DFT results

Task: estimate the r²SCAN+D3(BJ)-ATM result for B2AsP [P-4m2] (1 + 1 superlattice).
Answer: calculated bandgap energy 1.3 eV

Q: What does DFT-PBEsol give for MgHg4Se5 [I-4m2]?
A: The lowest ω_opt(Γ) (< 0 if imaginary) is 19.26 cm⁻¹.

Q: What does DFT-PBEsol give for CaPtN [P4/mmm]?
A: The Debye temperature from elastic constants is 344.6 K.

Task: estimate the HISS result for TiO2(B) [C2/m] (+0.75% shear strain between [001] and [010]).
Answer: calculated bandgap energy 5.1 eV
When TiO2 (TiO2 (B), C2/m) is measured, the band gap is 3.0 eV (n-type).

Task: estimate the r²SCAN+D3(BJ)+SOC result for SrRuZnH6 [R3m, no. 160].
Answer: E_f -0.3 eV per atom

Task: estimate the DFT-PBEsol result for V2Ru3 [I4/mmm, no. 139].
Answer: elastic stiffness coefficient c33 382.4 GPa, elastic stiffness coefficient c44 102.4 GPa, νH 0.328, speed of sound (longitudinal, polycrystalline) 6.335 km/s, transverse sound velocity vt of the polycrystalline aggregate 3.202 km/s and Debye temperature from elastic constants 450.6 K

Q: What does DFT-PBEsol give for HfZrSiGeO8 [I-4m2] (remark: doubtful)?
A: The average electron effective mass is 0.75 m_0.

Q: What does rVV10 give for Bi2STeSe [P2/m, no. 10]?
A: The E_f is -0.4 eV per atom.

Task: estimate the rVV10 result for HfSnS3Te [P3m1, no. 156].
Answer: E_f -0.9 eV per atom

Q: What does DFT (r2SCAN) give for LiCaTeI [R3m, no. 160] (remark: doubtful: two programs disagree under PBEsol)?
A: The direction-averaged hole mass mh (harmonic mean) is 1.776 m_0.

Task: estimate the DFT (r2SCAN) result for Ca3N2 [R-3c].
Answer: unit cell dimension a 6.161 angstrom, cell parameter along the c axis 16.51 angstrom, density 2.721 g/cm^3 and avg. NN distance rNN 2.402 angstrom
Experimentally, Ca3N2 (R-3c) has a = 6.199, c = 16.63 Å. Experimentally, Ca3N2 (hexagonal) has a density of 2.63 g/cm³ (290 K).

Task: estimate the DFT (LDA) result for HfSe2 [R-3m] (-3% biaxial strain in the (0001) plane).
Answer: V/N 23 Å^3/atom

Task: estimate the DFT-PBEsol result for NaRhGa [P4/nmm].
Answer: V/N 20 Å^3/atom

Q: What does vdW-DF2 give for PbAu2ZnGa [P3m1] (remark: doubtful: it relaxed to a cell whose proportions differ from the given one's by over 8%)?
A: The E_f is -0.1 eV per atom.

Task: estimate the hybrid DFT (HSE06) result for V6Pd2CuAu [Amm2, no. 38] (-2% strain applied along the [001] axis).
Answer: V/N 14 Å^3/atom

Q: What does MS-B86bl give for Mo2CGe [R3m, no. 160] (remark: doubtful: it includes the strain energy of another functional's geometry)?
A: The E_f is 0.0 eV per atom.

Q: What does PBE0-1/3 give for HP3-SiS2 (+1.6% (001) biaxial strain, out-of-plane dimension fixed)?
A: The calculated direct gap Eg,dir is 5.830 eV, the energy relative to the unstrained structure is 1.599 meV atom⁻¹ and the mean in-plane normal stress in the tension-positive convention is 0.857 GPa.

Q: What does r²SCAN+D3(BJ) give for GaBiCl6 [P312, no. 149] (remark: doubtful)?
A: The average electron effective mass is 0.96 m_0.

Task: estimate the DFT (r2SCAN) result for LaNiBi [P63/mmc].
Answer: elastic stiffness coefficient c33 92.29 GPa, elastic stiffness coefficient c44 38.69 GPa, νH 0.366, speed of sound (longitudinal, polycrystalline) 3.474 km/s, transverse sound velocity vt of the polycrystalline aggregate 1.597 km/s and Debye temperature from elastic constants 183.2 K

Task: estimate the hybrid DFT (HSE06) result for HfTi3Pd2 [P4mm, no. 99].
Answer: density of states N(E) averaged over approximately EF ± 0.2 eV 0.507 states/eV per atom

Q: What does DFT-PBEsol give for Ba2Ag2S2Se [C2/m, no. 12] ((001)-plane biaxial strain: +3%)?
A: The V/N is 28 Å^3/atom.

Task: estimate the r²SCANh result for NaAuF2 [P6_3/mmc, no. 194].
Answer: strong-absorption onset (α = 10 μm⁻¹) 3.170 eV, reflectance (589 nm) 13.07 %, real part of the complex refractive index at 589 nm 2.131, extinction coefficient at 589 nm 0.051, real part of the complex refractive index at 193 nm 1.458 and extinction coefficient at 193 nm 0.699

Task: estimate the DFT (LDA) result for KTaO3 [Pm-3m, no. 221] (initial symmetry P4mm).
Answer: energy difference ΔE with respect to the Pm-3m phase 0.08 meV atom⁻¹

Task: estimate the DFT (r2SCAN) result for Sc3Al2N5 [C2/m, no. 12].
Answer: E_f -1.8 eV per atom

Q: What does rev-vdW-DF2 give for Pt2Cu3Ni3 [Fmmm, no. 69]?
A: The magnetization M is 0.1 μB per atom.

Task: estimate the DFT (LDA) result for LiTlTiF6 [P312, no. 149].
Answer: direction-averaged hole mass mh (harmonic mean) 1.154 m_0

Q: What does MACE-MPA-0 (machine-learned potential) give for PtPdSi4 [P4/mmm] (remark: without LO-TO splitting)?
A: The ω_max(Γ) is 282 cm⁻¹.

Task: estimate the DFT (r2SCAN) result for In5P2As3 [Imm2, no. 44].
Answer: E_f -0.4 eV per atom

Q: What does DFT (r2SCAN) give for SrPtWO6 [P312, no. 149] (remark: without LO-TO splitting)?
A: The ω_max(Γ) is 766 cm⁻¹.

Q: What does BEEF-vdW give for Ta2Ge [I4/mmm, no. 139]?
A: The basal-plane ρλ is 14.76 10⁻¹⁶ Ω m² and the c-axis resistivity scaling figure of merit (ρ0λ) is 11.15 10⁻¹⁶ Ω m².

Q: What does optB88-vdW give for Mg2Si3 [Pnnm, no. 58]?
A: The E_f is 0.3 eV per atom.

Task: estimate the DFT (r2SCAN) result for Cd4SnSiO8 [P2/m, no. 10] (remark: doubtful).
Answer: direction-averaged hole mass mh (harmonic mean) 5.152 m_0